Calculated properties

α-PtTi by vdW-DF-cx => average volume per atom 15.2 A^3/atom [experimental value: PtTi (Pm-3m): volume 16.26 Å³/atom (diffraction)]
orthorhombic CNb2 (Pnma) by vdW-DF-cx => average volume per atom 13.8 A^3/atom
rutile MnF2 (P42/mnm) by OFR2 => average volume per atom 12.8 A^3/atom [experimental value: volume 13.10 Å³/atom (diffraction)]
La3S4 (I-43d) by vdW-DF-cx => average volume per atom 23.0 A^3/atom [experimental value: volume 23.76 Å³/atom (diffraction)]
marcasite FeTe2 (Pnnm) by revPBE+D3 => average volume per atom 20.2 A^3/atom [experimental value: volume 21.44 Å³/atom (diffraction)]
cubic Cs2I6Sn (Fm-3m) by r2SCAN+D4 => average volume per atom 44.8 A^3/atom [experimental value: volume 43.67 Å³/atom (293 K, diffraction)]
rocksalt LaS (Fm-3m) by revPBE+D3 => average volume per atom 24.3 A^3/atom [experimental value: volume 24.24 Å³/atom (diffraction)]
trigonal EuP2Zn2 (P-3m1) by rev-vdW-DF2 => average volume per atom 19.4 A^3/atom